trigonal HfNbCr₂Al₂C₂ [No. 156], fixed NbMoCr₂Al₂C₂ cell by AM05 -> electronic density of states near the Fermi level (within about 0.2 eV) 0.469 states/eV per atom
double perovskite Ba₂FeWO₆ [No. 225] by PBEsol -> electronic density of states near the Fermi level (within about 0.2 eV) 0.224 states/eV per atom, degree of spin polarisation around E_F -100 %, largest local magnetic moment (spin contribution) 3.651 μB; vs experiment: Ba2FeWO6 (I4/m): ordered moment 3.49 μB (for Fe, 10 K, neutron powder diffraction)
orthorhombic AgAu₂Sn [No. 25], +3.6% axial strain along [010] at fixed cross-section by PBEsol -> electronic density of states near the Fermi level (within about 0.2 eV) 0.298 states/eV per atom
VGeSi [I4mm] by PBEsol -> electronic density of states near the Fermi level (within about 0.2 eV) 0.416 states/eV per atom
Mg [R-3m] by r²SCAN -> electronic density of states near the Fermi level (within about 0.2 eV) 0.353 states/eV per atom
TiVO₄, 2D sheet by LDA (VWN) -> electronic density of states near the Fermi level (within about 0.2 eV) 0.578 states/eV per atom, degree of spin polarisation around E_F 98.40 %, largest local magnetic moment (spin contribution) 0.815 μB
LiLaSnP2 [Pmmm], on the lattice of LiLaPbP2 by WC -> electronic density of states near the Fermi level (within about 0.2 eV) 0.303 states/eV per atom
NiAs-type CrSb [No. 194], uniaxially strained by -1% along [112̄0] by PBE+rVV10L -> electronic density of states near the Fermi level (within about 0.2 eV) 0.563 states/eV per atom, mean magnitude of the group velocity on the Fermi surface 4.650 10⁵ m/s, degree of spin polarisation around E_F 32.05 %, largest local magnetic moment (spin contribution) 2.851 μB; vs experiment: unstrained CrSb (P63/mmc): ordered moment 2.7 μB (for Cr, 298 K, neutron diffraction)
trigonal Zn₂SbBr [No. 156], fixed Zn₂AsBr cell by PBE+D3(BJ) -> electronic density of states near the Fermi level (within about 0.2 eV) 0.153 states/eV per atom
cubic LiAg₂Al [No. 225] by PBE+D3 -> electronic density of states near the Fermi level (within about 0.2 eV) 0.264 states/eV per atom, mean magnitude of the group velocity on the Fermi surface 12.45 10⁵ m/s
tetragonal FeCo₇ [No. 123], [110], [001] shear strain component = +2.25% by PBE -> electronic density of states near the Fermi level (within about 0.2 eV) 1.077 states/eV per atom, degree of spin polarisation around E_F -70.47 %, largest local magnetic moment (spin contribution) 2.554 μB, energy relative to the unstrained structure 2.200 meV atom⁻¹, σ_shear 2.836 GPa
FeCoNi2 [Pmma] by PBEsol -> electronic density of states near the Fermi level (within about 0.2 eV) 0.720 states/eV per atom, degree of spin polarisation around E_F -52.32 %, largest local magnetic moment (spin contribution) 2.683 μB
orthorhombic AgCu₃Ni₂Sn₂ [No. 38], biaxially strained by +3% in the (010) plane, cell otherwise fixed by optB86b-vdW -> electronic density of states near the Fermi level (within about 0.2 eV) 0.491 states/eV per atom
orthorhombic FeB [No. 62] by PBEsol -> electronic density of states near the Fermi level (within about 0.2 eV) 0.792 states/eV per atom, degree of spin polarisation around E_F -76.73 %, largest local magnetic moment (spin contribution) 1.164 μB; vs experiment: ordered moment 1.1 μB (for Fe, 4 K, magnetisation)
SrPt2As2 [P4/nmm], -0.75% uniaxial strain along [100] by PBEsol (remark: doubtful: the k-mesh, or the interpolation on it, may be too coarse) -> electronic density of states near the Fermi level (within about 0.2 eV) 0.624 states/eV per atom
K2WCl6 [Fm-3m] by LDA -> electronic density of states near the Fermi level (within about 0.2 eV) 1.042 states/eV per atom